Computed values

* CuTa (C2/m), ε_biax = +2% in the (010) plane: MACE-MPA-0 (machine-learned potential) average volume per atom 16 Å3/atom
* CdPbTe₂ (R3̄m), ε_biax = -1.5% in the (0001) plane: GGA-PBEsol strain component in the direction normal to (0001) 1.758 %
* 4H-SiC, P63mc starting geometry (form 1): r²SCAN softest optical mode frequency at q = 0 (negative if unstable) 200.1 cm-1, direction-averaged optical dielectric constant 6.620; vs expt.: electronic permittivity = 6.78 (4-layer polytype, along c, fit to measured refractive indices)
* ordered Sn₀.₂₅Ge₀.₇₅Se (Pm): rev-vdW-DF2 shortest bond length from Se to its first coordination sphere 2.562 angstrom, distance from Se to its farthest first-shell neighbor 2.802 angstrom
* WTa₄CN₄ (P3m1): PET-OMat-S (machine-learned potential) (remark: without LO-TO splitting) highest-frequency Γ mode without LO–TO splitting 680 cm-1
* ordered Sn₀.₂₅Si₀.₇₅O₂ (C2/m), +1% uniaxial strain parallel to [010]: GGA-PBE average volume per atom 9 Å3/atom
* InBP2 (R3m): PBE+D3 average volume per atom 18 Å3/atom
* Fe₃Sm₂As₄ (Ibam): GGA-PBE enthalpy of formation -0.7 eV atom⁻¹